Relaxed structures from a DFT study of interstitial Pt in ZrSiO4 (I41/amd)

They can include metastable forms and reference structures, such as a clean host or a free molecule. Learned potentials proposed many of the starting structures, and made any amorphous part.

A periodic cell (O64PtSi16Zr16, charge +1, atomic moments summing to 0.9 μB), relaxed in r2SCAN with forces of up to 0.31 eV/Å left:
97
Lattice="6.6226 -6.6226 5.988 6.6226 6.6226 5.988 -6.6226 -6.6226 5.988" pbc="T T T"
O 1.208 -1.821 2.675
O -1.231 -1.712 2.659
Si -0.024 -1.697 3.744
Zr 3.334 1.677 3.786
O 3.272 -0.453 4.113
O 3.338 -2.895 4.173
O -0.02 -2.889 4.835
O 0.002 -0.435 4.763
Zr 0.027 -4.974 5.224
Si 3.298 -1.651 5.226
O 4.51 -4.971 5.638
O -2.035 -4.887 5.593
O -4.469 -4.813 5.619
O 2.09 -4.981 5.656
O 2.084 1.629 5.661
O 4.517 1.625 5.657
O 2.08 -1.661 6.296
O 4.522 -1.63 6.291
Si 3.304 -4.976 6.732
Si -3.197 -4.849 6.683
Zr -0.008 -1.664 6.735
Zr 6.612 -1.655 6.724
Si 3.296 1.633 6.735
Zr 6.538 4.829 6.704
O 6.562 -3.741 7.127
O 6.582 2.812 7.129
O -0.014 -6.191 7.156
O 6.264 -6.173 7.224
O -0.008 -3.749 7.171
O 6.638 0.404 7.15
Pt -4.986 -6.354 7.455
O -2.985 -6.175 7.731
O 3.307 -6.195 7.803
O 3.302 -3.752 7.788
O -3.262 -3.737 7.841
O 3.303 0.42 7.813
O 3.302 2.859 7.797
Zr -3.241 -8.419 8.244
Zr 3.296 -8.286 8.235
Si -0.011 -4.974 8.229
Zr 3.302 -1.671 8.224
Si 6.623 1.614 8.224
Si 6.513 -4.856 8.287
O -1.205 -8.308 8.655
O 1.224 -8.284 8.652
O 1.215 -1.662 8.663
O 5.393 -1.661 8.652
O 7.831 -1.683 8.659
O -1.228 -1.629 8.666
O -1.221 -4.974 9.319
O 1.205 -4.981 9.302
O 5.406 1.622 9.282
O 7.846 1.654 9.289
O 5.335 -4.894 9.365
O 7.759 -4.788 9.378
Si 0.014 -8.292 9.723
Zr 3.274 -4.978 9.735
Si -0.005 -1.652 9.732
Si 6.609 -1.662 9.731
Zr 9.924 1.622 9.736
Zr 3.325 1.653 9.694
O 3.316 -9.494 10.129
O 3.323 -2.895 10.115
O 3.3 -7.063 10.155
O 9.923 -2.887 10.163
O 9.915 -0.451 10.16
O 3.289 -0.442 10.203
O -0.007 -9.512 10.786
O 0.001 -7.074 10.791
O -0.05 -2.898 10.782
O 6.592 -2.861 10.828
O 0.019 -0.454 10.843
O 6.618 -0.434 10.793
Zr -0.052 -11.569 11.18
Si 3.306 -8.289 11.22
Zr -0.006 -5 11.208
Si 3.316 -1.712 11.216
Si 9.902 -1.669 11.228
Zr 6.589 -4.961 11.26
O 2.071 -4.973 11.658
O 4.509 -5 11.666
O 2.084 -8.309 12.293
O 4.524 -8.288 12.295
O 2.088 -1.873 12.278
O 4.526 -1.711 12.3
O 8.692 -1.661 12.299
O 11.12 -1.689 12.295
Si 3.293 -5.01 12.723
Zr 6.62 -1.66 12.716
O 6.617 -6.2 13.142
O 6.617 -3.759 13.159
O 3.277 -6.22 13.798
O 3.336 -3.813 13.822
Zr 3.305 -8.272 14.225
Si 6.624 -4.988 14.218
O 5.4 -4.996 15.293
O 7.833 -4.993 15.298

A periodic cell (O64PtSi16Zr16, charge +3, atomic moments summing to 0.9 μB), relaxed in r2SCAN with forces of up to 0.33 eV/Å left:
97
Lattice="6.6226 -6.6226 5.988 6.6226 6.6226 5.988 -6.6226 -6.6226 5.988" pbc="T T T"
Pt 1.65 0.182 1.5
O -1.231 -1.755 2.655
O 1.228 -1.641 2.67
Si -0.037 -1.664 3.751
Zr 3.404 1.691 3.797
O 3.312 -0.452 4.109
O 3.34 -2.899 4.183
O 0.04 -2.881 4.804
O -0.038 -0.41 4.774
Zr 0.039 -4.977 5.207
Si 3.303 -1.644 5.234
O -2.051 -4.849 5.544
O 4.501 -4.999 5.646
O 2.08 1.629 5.593
O 2.084 -4.988 5.668
O 4.524 1.66 5.663
O -4.544 -4.993 5.886
O 2.079 -1.646 6.295
O 4.524 -1.629 6.299
Si 3.294 -4.977 6.745
Si -3.114 -4.828 6.704
Zr -0.006 -1.668 6.744
Zr 6.611 -1.642 6.728
Si 3.274 1.644 6.708
Zr 6.448 4.788 6.672
O -0.043 -6.193 7.141
O 6.464 -3.744 7.095
O 6.629 0.411 7.141
O 6.654 2.825 7.136
O -0.013 -3.755 7.158
O 6.309 -6.21 7.255
O -3.011 -6.203 7.705
O 3.339 -6.191 7.822
O 3.31 -3.754 7.807
O 3.28 0.433 7.787
O 3.263 2.865 7.778
O -3.171 -3.743 7.863
Zr 3.28 -8.281 8.245
Si 0.003 -4.979 8.217
Si 6.402 -4.832 8.248
Zr 3.298 -1.667 8.217
Si 6.634 1.611 8.22
Zr -3.158 -8.457 8.294
O 1.232 -8.256 8.644
O 7.825 -1.694 8.64
O -1.176 -8.325 8.663
O 5.383 -1.687 8.663
O -1.23 -1.631 8.665
O 1.214 -1.645 8.667
O 7.849 -5.017 9.038
O -1.204 -4.999 9.317
O 1.213 -4.989 9.295
O 5.401 1.642 9.253
O 7.842 1.628 9.3
O 5.351 -4.85 9.418
Zr 3.343 1.654 9.641
Si 0.045 -8.289 9.733
Si 6.613 -1.681 9.724
Si -0.009 -1.644 9.731
Zr 9.908 1.609 9.743
Zr 3.257 -4.973 9.757
O 3.25 -9.528 10.156
O 3.32 -7.075 10.156
O 3.244 -2.872 10.167
O 9.881 -2.891 10.16
O 9.909 -0.453 10.152
O 3.335 -0.404 10.183
O 0.033 -9.513 10.787
O 0.006 -7.074 10.797
O -0.042 -2.898 10.782
O 6.67 -2.914 10.79
O 6.596 -0.458 10.794
O -0.019 -0.452 10.854
Zr -0.1 -11.555 11.16
Si 3.304 -8.298 11.225
Zr 0.009 -5.013 11.206
Si 9.87 -1.667 11.216
Si 3.329 -1.65 11.213
Zr 6.566 -4.978 11.314
O 2.074 -4.992 11.652
O 4.513 -4.978 11.697
O 2.091 -8.314 12.308
O 4.533 -8.306 12.287
O 4.521 -1.751 12.309
O 11.09 -1.703 12.287
O 2.061 -1.591 12.299
O 8.683 -1.635 12.305
Si 3.282 -5.01 12.732
Zr 6.634 -1.66 12.706
O 6.633 -6.192 13.16
O 6.65 -3.758 13.168
O 3.286 -6.211 13.809
O 3.26 -3.795 13.813
Zr 3.307 -8.262 14.218
Si 6.638 -4.98 14.238
O 5.391 -4.963 15.287
O 7.834 -4.994 15.347

A periodic cell (O168PtSi42Zr42, charge +4), relaxed in r2SCAN with forces of up to 0.15 eV/Å left:
253
Lattice="-13.2452 0 5.988 -6.6226 -13.2452 0 3.3113 3.3113 14.9701" pbc="T T T"
O -4.531 -8.319 0.34
Si -3.307 -4.95 0.744
O -6.806 -10.351 1.089
O -6.928 -12.841 1.236
O -9.907 -12.815 1.817
O -3.305 -6.17 1.818
O -3.317 -3.734 1.823
Si -6.852 -11.454 2.219
Si -6.625 -4.949 2.257
Zr -3.386 -1.661 2.266
O -1.213 -1.714 2.637
O -7.841 -8.294 2.679
O -5.404 -8.319 2.655
O -5.433 -1.643 2.684
O -12.024 -11.608 3.308
O -7.843 -4.956 3.331
O -5.401 -4.964 3.325
O -7.851 -11.48 3.425
Si -6.614 -8.296 3.744
Si -6.655 -1.662 3.749
Zr -9.975 -11.58 3.753
Zr -9.934 -4.978 3.752
Zr -3.311 -4.954 3.751
O -9.951 -9.51 4.166
O -9.938 -7.065 4.169
O -3.325 -7.052 4.159
O -3.312 -2.862 4.16
O -10.004 -2.849 4.215
O -3.285 -0.43 4.161
O -13.233 -9.529 4.808
O -6.558 -9.548 4.79
O -13.25 -7.097 4.809
O -6.621 -7.082 4.819
O -6.619 -2.876 4.825
O -6.648 -0.44 4.822
O -0.025 -0.366 4.772
Zr -13.211 -11.597 5.223
Si -9.936 -8.289 5.238
Zr -13.245 -5.047 5.206
Zr -6.618 -4.981 5.239
Si -9.891 -1.611 5.234
Si -3.276 -1.649 5.238
Zr -6.693 -11.575 5.365
O -15.332 -11.485 5.554
O -11.162 -11.612 5.67
O -8.739 -11.597 5.697
O -11.164 -4.988 5.671
O -8.716 -4.973 5.669
O -4.526 -4.965 5.664
O -2.088 -4.955 5.655
O -17.84 -11.721 6.087
O -15.342 -8.302 6.302
O -11.154 -8.296 6.312
O -8.706 -8.311 6.299
O -4.545 -8.257 6.321
O -8.719 -1.718 6.346
O -2.048 -1.659 6.296
O -4.5 -1.645 6.302
O -11.203 -1.5 6.308
Zr -13.485 -1.849 6.638
Zr -13.243 -8.307 6.738
Si -9.937 -5.02 6.73
Si -3.304 -4.966 6.736
Zr -6.545 -1.677 6.72
Si -9.957 -11.61 6.764
Si -16.331 -11.456 6.761
Zr -6.622 -8.26 6.751
O -13.251 -6.217 7.149
O -13.262 -10.401 7.164
O -6.635 -10.378 7.182
O -6.629 -6.183 7.16
O -13.217 -3.785 7.162
O -6.609 -3.748 7.162
O -6.655 0.416 7.165
O 0.001 0.439 7.178
Pt -11.591 0.117 7.485
O -9.632 0.402 7.745
O -9.952 -10.389 7.819
O -9.927 -6.219 7.814
O -3.308 -6.185 7.809
O -9.96 -3.784 7.806
O -3.302 -3.743 7.804
O -3.313 0.414 7.819
O -16.376 -10.354 7.892
Si -13.213 -11.613 8.242
Zr -9.936 -8.314 8.23
Zr -3.316 -8.272 8.232
Zr -16.549 -8.22 8.237
Si -13.239 -5.02 8.238
Si -6.619 -4.968 8.239
Zr -3.259 -1.666 8.246
Zr -9.69 -1.848 8.335
Si -0.003 1.651 8.267
O -14.471 -8.279 8.659
O -12.031 -8.3 8.652
O -7.844 -8.283 8.652
O -5.404 -8.273 8.666
O -7.738 -1.702 8.687
O -5.341 -1.653 8.651
O -1.185 -1.663 8.654
O -11.974 -1.501 8.662
O -18.588 -11.721 8.882
O -14.43 -11.621 9.337
O -12.005 -11.608 9.31
O -14.462 -4.971 9.298
O -12.013 -4.988 9.296
O -7.849 -4.95 9.301
O -5.401 -4.979 9.31
O -1.224 1.645 9.322
O 1.215 1.658 9.323
Si -13.247 -8.289 9.728
Si -6.629 -8.282 9.73
Zr -3.305 -4.967 9.723
Si 0.029 -1.656 9.734
Si -13.284 -1.611 9.737
Zr -3.301 1.636 9.746
Zr -16.422 -11.528 9.827
Zr -9.927 -5.045 9.757
Si -6.508 -1.664 9.767
O -9.89 -0.446 10.113
O -16.584 -9.489 10.179
O -9.939 -9.521 10.152
O -9.942 -7.09 10.152
O -3.269 -7.058 10.168
O -9.88 -2.89 10.176
O -3.293 -2.881 10.157
O -3.286 -0.446 10.165
O -13.258 -9.512 10.799
O -6.634 -9.499 10.805
O -13.245 -7.063 10.794
O -6.642 -7.063 10.804
O -6.564 -2.883 10.821
O -13.172 -2.848 10.755
O -6.577 -0.435 10.812
O 0.021 -0.44 10.807
Si -16.574 -8.253 11.241
Si -9.955 -8.309 11.224
Si -3.279 -8.28 11.226
Zr -13.24 -4.978 11.219
Zr -6.612 -4.973 11.234
Si -3.293 -1.665 11.235
Si -9.91 -1.638 11.238
Zr -0.01 1.649 11.231
Zr -6.578 1.652 11.259
O -17.785 -11.601 11.583
O -11.145 -4.973 11.639
O -8.711 -4.993 11.649
O -2.08 -4.95 11.64
O -15.349 -11.575 11.67
O -4.523 -4.964 11.651
O -4.526 1.646 11.654
O -2.094 1.653 11.661
O 2.08 1.675 11.659
O -15.347 -8.269 12.294
O -11.173 -8.291 12.29
O -8.738 -8.289 12.297
O -4.531 -8.267 12.282
O -4.513 -1.66 12.31
O -2.078 -1.667 12.31
O -11.147 -1.629 12.275
O -8.694 -1.635 12.301
Si -16.599 -11.587 12.727
Zr -13.258 -8.278 12.71
Zr -6.683 -8.28 12.695
Si -9.931 -4.969 12.723
Si -3.298 -4.942 12.709
Zr -13.214 -1.672 12.738
Zr -6.603 -1.662 12.746
Zr 0.002 -1.668 12.723
Si -3.312 1.654 12.731
O -13.252 -10.373 13.149
O -6.663 -10.368 13.148
O -13.246 -6.183 13.132
O -6.629 -3.754 13.15
O -13.235 -3.746 13.125
O -0.049 0.426 13.142
O -6.614 -6.199 13.154
O -6.629 0.437 13.15
O -16.609 -10.365 13.788
O -9.958 -10.372 13.797
O -9.94 -6.186 13.794
O -3.29 -6.18 13.77
O -9.927 -3.739 13.783
O -3.299 -3.743 13.805
O -9.971 0.438 13.788
O -3.321 0.437 13.804
Zr -3.453 -8.216 14.126
Zr -9.958 -8.279 14.206
Si -13.24 -4.966 14.207
Si -6.625 -4.971 14.221
Zr -9.912 -1.655 14.226
Zr -3.305 -1.638 14.224
Si -0.11 1.648 14.194
Si -6.647 1.655 14.221
O -14.474 -8.283 14.623
O -12.032 -8.279 14.627
O -7.871 -8.287 14.64
O -5.446 -8.303 14.615
O -12.007 -1.66 14.637
O -1.214 -1.66 14.648
O -5.395 -1.652 14.659
O -7.833 -1.649 14.657
O -14.457 -4.958 15.283
O -12.025 -4.96 15.284
O -7.84 -4.973 15.297
O -5.401 -4.957 15.291
O 1.119 1.615 15.272
O -7.864 1.652 15.297
O -5.436 1.65 15.304
O -1.28 1.665 15.306
Si -13.254 -8.283 15.679
Si -6.664 -8.286 15.71
Zr -9.935 -4.969 15.707
Zr -3.324 -4.905 15.713
Si -6.616 -1.653 15.731
Zr -9.951 1.657 15.72
Zr -3.361 1.656 15.714
O -9.937 -9.508 16.131
O -9.922 -7.061 16.127
O -9.927 -2.878 16.136
O -16.528 -9.5 16.153
O -3.308 -2.861 16.157
O -9.927 -0.43 16.151
O -3.314 -0.424 16.153
O -13.253 -9.496 16.77
O -13.245 -7.068 16.766
O -6.612 -7.073 16.786
O -13.229 -2.877 16.792
O -6.613 -2.872 16.804
O -6.625 -0.436 16.814
Si -9.917 -8.283 17.181
Zr -6.63 -4.962 17.21
Zr -13.248 -4.948 17.192
Si -9.929 -1.661 17.209
Zr -6.649 1.639 17.204
O -11.167 -5.005 17.642
O -8.717 -4.982 17.633
O -4.571 1.649 17.659
O -8.714 1.681 17.665
O -11.135 -8.285 18.25
O -11.146 -1.682 18.288
O -8.716 -1.668 18.294
O -15.336 -8.293 18.358
Zr -13.18 -8.264 18.582
Si -9.938 -5.001 18.699
Si -9.949 1.672 18.707
O -13.244 -3.772 19.134
O -13.315 -6.24 19.16
O -6.594 2.943 19.177
O -9.979 0.419 19.767
O -9.974 2.864 19.831
Si -13.258 -4.987 20.205
O -12.013 -1.639 20.638

A periodic cell (O168PtSi42Zr42, charge +2), relaxed in r2SCAN with forces of up to 0.14 eV/Å left:
253
Lattice="-13.2452 0 5.988 -6.6226 -13.2452 0 3.3113 3.3113 14.9701" pbc="T T T"
O -4.535 -8.291 0.351
Si -3.305 -4.953 0.747
O -6.981 -12.766 1.235
O -6.682 -10.335 1.155
O -9.931 -12.808 1.814
O -3.305 -6.168 1.827
O -3.307 -3.734 1.821
Zr -3.339 -1.651 2.249
Si -6.695 -11.443 2.323
Si -6.617 -4.944 2.255
O -1.208 -1.709 2.642
O -7.845 -8.264 2.682
O -5.407 -8.273 2.694
O -5.406 -1.64 2.675
O -12.029 -11.592 3.317
O -7.837 -4.956 3.322
O -5.394 -4.945 3.323
O -7.892 -11.485 3.382
O -5.465 -11.373 3.423
Zr -9.924 -4.984 3.734
Si -6.628 -1.645 3.743
Zr -9.949 -11.579 3.757
Si -6.632 -8.249 3.764
Zr -3.31 -4.942 3.753
O -9.871 -2.893 4.116
O -9.954 -9.501 4.174
O -9.941 -7.065 4.174
O -3.318 -7.033 4.181
O -3.305 -2.859 4.163
O -3.287 -0.428 4.162
O -13.236 -9.516 4.812
O -13.253 -7.084 4.816
O -6.624 -7.023 4.824
O -6.606 -2.862 4.817
O -6.624 -0.427 4.82
O -0.032 -0.372 4.791
O -6.655 -9.445 4.866
Zr -13.202 -11.589 5.232
Si -9.944 -8.284 5.249
Zr -13.241 -5.021 5.221
Zr -6.616 -4.953 5.248
Si -9.913 -1.73 5.237
Si -3.284 -1.645 5.239
Zr -6.64 -11.53 5.296
O -15.309 -11.465 5.58
O -11.152 -11.601 5.678
O -8.723 -11.584 5.689
O -11.155 -4.982 5.671
O -8.712 -4.975 5.668
O -4.523 -4.953 5.672
O -2.084 -4.944 5.667
O -17.805 -11.638 5.953
O -15.346 -8.3 6.315
O -11.167 -8.294 6.317
O -8.727 -8.278 6.324
O -4.54 -8.248 6.337
O -11.129 -1.954 6.294
O -8.69 -1.719 6.318
O -2.059 -1.658 6.303
O -4.504 -1.64 6.308
Zr -13.253 -8.3 6.745
Si -9.93 -5.016 6.733
Si -3.302 -4.956 6.744
Zr -13.355 -1.806 6.662
Zr -6.573 -1.656 6.728
Si -9.934 -11.597 6.757
Si -16.354 -11.446 6.76
Zr -6.633 -8.25 6.757
O -13.264 -10.384 7.171
O -6.621 -10.356 7.19
O -13.252 -6.215 7.159
O -6.623 -6.171 7.172
O -13.241 -3.788 7.164
O -6.611 -3.735 7.171
O -6.651 0.432 7.168
O 0.01 0.448 7.175
Pt -11.643 0.224 7.381
O -9.659 0.425 7.714
O -9.945 -10.38 7.824
O -9.937 -6.222 7.814
O -3.305 -6.174 7.822
O -9.897 -3.813 7.841
O -3.304 -3.736 7.815
O -3.309 0.427 7.82
O -16.455 -10.338 7.893
Zr -9.942 -8.301 8.239
Si -13.244 -5.011 8.242
Si -6.615 -4.956 8.246
Zr -9.789 -1.808 8.245
Zr -3.278 -1.656 8.244
Si -13.245 -11.599 8.251
Zr -3.315 -8.264 8.254
Zr -16.558 -8.222 8.259
Si 0.007 1.661 8.254
O -12.011 -1.435 8.613
O -14.474 -8.266 8.67
O -12.035 -8.291 8.664
O -7.848 -8.273 8.668
O -5.401 -8.265 8.681
O -7.792 -1.681 8.668
O -1.197 -1.654 8.657
O -5.369 -1.645 8.656
O -14.466 -11.593 9.333
O -12.024 -11.597 9.313
O -14.46 -4.971 9.31
O -12.014 -4.981 9.297
O -7.837 -4.96 9.317
O -5.396 -4.963 9.317
O -1.216 1.654 9.319
O 1.226 1.662 9.323
Si -13.251 -8.276 9.74
Si -6.628 -8.275 9.74
Zr -3.306 -4.959 9.736
Si -6.567 -1.654 9.745
Si 0.019 -1.655 9.734
Si -13.27 -1.591 9.726
Zr -3.307 1.647 9.74
Zr -16.529 -11.526 9.836
Zr -9.924 -5.014 9.75
O -9.932 -2.867 10.144
O -9.93 -0.423 10.106
O -16.556 -9.466 10.198
O -9.944 -9.51 10.162
O -9.945 -7.076 10.162
O -3.282 -7.052 10.185
O -3.297 -2.873 10.161
O -3.295 -0.437 10.163
O -13.158 -2.837 10.748
O -13.259 -9.495 10.814
O -6.632 -9.492 10.814
O -6.634 -7.057 10.815
O -13.245 -7.049 10.807
O -6.593 -2.873 10.809
O -6.602 -0.429 10.803
O 0.017 -0.439 10.808
Si -9.954 -8.295 11.233
Zr -13.239 -4.956 11.221
Zr -6.615 -4.963 11.237
Si -3.3 -1.655 11.235
Si -9.929 -1.626 11.211
Zr -6.604 1.661 11.245
Zr -0.002 1.654 11.231
Si -3.287 -8.271 11.254
Si -16.565 -8.238 11.259
O -11.148 -4.965 11.644
O -17.763 -11.586 11.683
O -15.342 -11.571 11.673
O -8.715 -4.971 11.651
O -4.527 -4.957 11.66
O -2.087 -4.955 11.656
O -4.53 1.653 11.655
O -2.092 1.658 11.657
O 2.091 1.686 11.663
O -11.17 -8.281 12.305
O -8.734 -8.28 12.303
O -4.53 -8.264 12.313
O -15.342 -8.247 12.321
O -4.522 -1.653 12.305
O -2.083 -1.659 12.309
O -11.146 -1.616 12.282
O -8.708 -1.635 12.278
Zr -13.258 -8.271 12.729
Zr -6.667 -8.273 12.712
Si -9.934 -4.962 12.725
Si -3.306 -4.947 12.725
Zr -6.617 -1.655 12.726
Zr 0.005 -1.665 12.727
Zr -13.221 -1.637 12.725
Si -3.312 1.659 12.728
Si -16.553 -11.577 12.765
O -13.243 -6.173 13.145
O -13.236 -3.733 13.131
O -6.624 -3.747 13.149
O -0.022 0.431 13.142
O -13.25 -10.367 13.156
O -6.637 -10.364 13.155
O -6.626 -6.186 13.152
O -6.628 0.439 13.152
O -16.556 -10.355 13.827
O -9.945 -10.366 13.796
O -9.94 -6.181 13.796
O -3.308 -6.176 13.795
O -9.934 -3.737 13.788
O -3.302 -3.739 13.81
O -9.919 0.444 13.822
O -3.314 0.441 13.8
Zr -9.952 -8.275 14.219
Zr -3.433 -8.219 14.192
Si -13.242 -4.951 14.214
Si -6.625 -4.964 14.224
Zr -9.922 -1.65 14.219
Zr -3.306 -1.639 14.224
Si -6.632 1.658 14.226
Si -0.048 1.65 14.207
O -7.868 -8.278 14.643
O -5.449 -8.25 14.626
O -12.012 -1.656 14.642
O -7.838 -1.668 14.637
O -5.398 -1.663 14.643
O -1.214 -1.654 14.65
O -14.469 -8.278 14.653
O -12.032 -8.28 14.652
O -14.458 -4.954 15.293
O -12.027 -4.958 15.293
O -7.844 -4.964 15.296
O -5.403 -4.964 15.296
O 1.176 1.625 15.279
O -7.843 1.657 15.309
O -5.413 1.655 15.3
O -1.245 1.661 15.298
Si -13.25 -8.285 15.715
Si -6.661 -8.272 15.722
Zr -9.937 -4.964 15.715
Zr -3.318 -4.917 15.733
Si -6.621 -1.667 15.711
Zr -9.932 1.661 15.741
Zr -3.329 1.665 15.715
O -9.928 -9.497 16.134
O -9.931 -7.055 16.139
O -9.928 -2.877 16.138
O -3.311 -0.419 16.148
O -16.529 -9.49 16.178
O -3.301 -2.854 16.154
O -9.93 -0.432 16.156
O -13.25 -9.5 16.805
O -13.25 -7.073 16.8
O -6.64 -7.055 16.791
O -13.237 -2.877 16.795
O -6.617 -2.88 16.793
O -6.628 -0.445 16.776
Si -9.926 -8.278 17.199
Zr -13.251 -4.961 17.211
Zr -6.631 -4.967 17.22
Si -9.93 -1.662 17.214
Zr -6.622 1.628 17.213
O -11.168 -4.994 17.648
O -8.722 -4.969 17.637
O -4.537 1.681 17.644
O -8.705 1.655 17.67
O -11.15 -8.295 18.262
O -11.148 -1.685 18.289
O -8.713 -1.666 18.294
O -15.338 -8.28 18.367
Zr -13.208 -8.301 18.652
Si -9.94 -4.988 18.708
Si -9.938 1.668 18.718
O -13.249 -3.772 19.14
O -13.312 -6.234 19.17
O -6.648 2.881 19.22
O -9.994 0.415 19.764
O -9.935 2.865 19.832
Si -13.262 -4.985 20.218
O -12.017 -1.655 20.636
